First-principles data

crystal, space group, system, method, remark, calculated E_gap [eV], measured
triclinic AlIn₃N₂PAs, P1, -1% [001] uniaxial strain, M08-SO, -, 2.84, -
cubic intermetallic Rh₃Ir, Pm-3m, -, GW (G0W0 from PBEsol), -, 0.00, -
orthorhombic Hf₂N₂Se, Immm, -, DFT (LDA), -, 1.76, -
hexagonal intermetallic Cu₃Sn, P6₃/mmc, biaxially strained by +3% in the (11-20) plane, DFT (r2SCAN), -, 0.00, "unstrained Cu3Sn (Cmcm): band gap = 0 eV (metallic, no gap)"
Li3Sc3Ag3Al2Ga, Imm2, -, r2SCAN-L, -, 0.00, -
hexagonal cesium silver telluride Cs₃AgTe, P6₃/m, -0.5% [0001] uniaxial strain, r2SCAN-L, -, 0.00, -
rhombohedral magnesium mercury sulfide MgHgS₂, R-3m, biaxially strained by +0.5% in the (0001) plane, DFT-PBEsol, -, 1.61, -
orthorhombic cobalt platinum oxide CoPt₃O₆, Cmmm, under 8 GPa, hybrid DFT (HSE06), not the ground state, 1.34, -